When Y<sub>5</sub>In<sub>2</sub>Te<sub>2</sub> (Cmce) is calculated with r²SCAN+rVV10, the V/N is 28.2 Å^3/atom. Experimentally, C2H7N7 (Pnma) has a volume of 10.49 Å³/atom (273 K, diffraction). When C2H7N7 (Pnma) is calculated with r²SCAN+rVV10, the V/N is 9.6 Å^3/atom. We ran r²SCAN+rVV10 on Tl<sub>2</sub>SrHgBr<sub>6</sub> (R3) and found that its V/N is 34.9 Å^3/atom. When K<sub>5</sub>NpO<sub>6</sub> (C2/m) is calculated with r2SCAN, the V/N is 17.9 Å^3/atom. We ran r²SCAN+rVV10 on Cu(HSeO3)2·2H2O (P21/c) and found that its V/N is 10.0 Å^3/atom. When BaNi<sub>3</sub>Ge<sub>2</sub> (C2/m) is calculated with r2SCAN, the V/N is 18.2 Å^3/atom. When Sc<sub>4</sub>AuSnN (Cmcm) is calculated with r2SCAN, the V/N is 19.5 Å^3/atom. We ran r²SCAN+U on FrMn2P6O18 (C2/m) and found that its V/N is 14.8 Å^3/atom. When NaLiPu<sub>2</sub>S<sub>4</sub> (Cmcm) is calculated with r2SCAN, the V/N is 23.7 Å^3/atom. When Fe<sub>2</sub>Co (P-3m1) is calculated with r2SCAN, the V/N is 11.4 Å^3/atom. We ran r²SCAN+U on EuCrF5 (P21/c) and found that its V/N is 15.3 Å^3/atom. We ran r2SCAN on La3Ir3Sb4 (I-43d) and found that its V/N is 24.8 Å^3/atom. When La5In4Sn (P4/mmm) is calculated with r2SCAN, the V/N is 31.0 Å^3/atom. When Mn11Ta4O21 (P-3c1) is calculated with r²SCAN+U, the V/N is 11.8 Å^3/atom. When C4H10N14O3 (P-1) is measured, the volume is 9.37 Å³/atom (236 K, diffraction). We ran r²SCAN+rVV10 on C<sub>4</sub>H<sub>10</sub>N<sub>14</sub>O<sub>3</sub> (P-1) and found that its V/N is 8.9 Å^3/atom. When Ba<sub>2</sub>Au<sub>3</sub>In<sub>4</sub>Bi (P-4m2) is calculated with r2SCAN, the V/N is 27.8 Å^3/atom. When Ce<sub>2</sub>PtP<sub>2</sub>O (C2/m) is calculated with r2SCAN, the V/N is 19.5 Å^3/atom. Experiment gives Mg3B7O13Cl (F-43c) a volume of 9.23 Å³/atom (diffraction). We ran r2SCAN on cubic boracite Mg<sub>3</sub>B<sub>7</sub>O<sub>13</sub>Cl and found that its V/N is 9.1 Å^3/atom. When NaLi<sub>2</sub>Tl<sub>3</sub>Br<sub>6</sub> (C2/m) is calculated with r²SCAN+rVV10, the V/N is 28.2 Å^3/atom. As measured, LiBaAlF6 (P21/c) has a volume of 12.84 Å³/atom (296 K, diffraction). When LiBaAlF<sub>6</sub> (P2<sub>1</sub>/c) is calculated with r2SCAN, the V/N is 12.8 Å^3/atom. When Rb<sub>2</sub>ThO<sub>3</sub> (C2/m) is calculated with r2SCAN, the V/N is 20.2 Å^3/atom. When CoNiRh (I4mm) is calculated with r2SCAN, the V/N is 11.9 Å^3/atom. We ran r2SCAN on Ag<sub>2</sub>Se<sub>2</sub>O<sub>7</sub> (C2/m) and found that its V/N is 15.2 Å^3/atom. We ran r2SCAN on MnRh<sub>5</sub>Ir<sub>2</sub> (I4/mmm) and found that its V/N is 13.9 Å^3/atom. When NbPd4Au (C2/m) is calculated with r2SCAN, the V/N is 15.6 Å^3/atom. When ScZr4Ru5 (P4/mmm) is calculated with r2SCAN, the V/N is 17.1 Å^3/atom. In experiments on UMoC2 (Pnma), the volume is 12.54 Å³/atom (diffraction). We ran r2SCAN on UMoC<sub>2</sub> (Pnma) and found that its V/N is 12.7 Å^3/atom. When YScPt<sub>6</sub> (P4/mmm) is calculated with r2SCAN, the V/N is 16.5 Å^3/atom. When La3Pt2Zn4 (C2/m) is calculated with r2SCAN, the V/N is 22.4 Å^3/atom. We ran r2SCAN on HfNi<sub>15</sub>Al<sub>4</sub> (P4/mmm) and found that its V/N is 11.3 Å^3/atom. When NbIBr<sub>3</sub> (Immm) is calculated with r²SCAN+rVV10, the V/N is 31.0 Å^3/atom. We ran r2SCAN on CaMnOS (P6<sub>3</sub>mc) and found that its V/N is 17.8 Å^3/atom.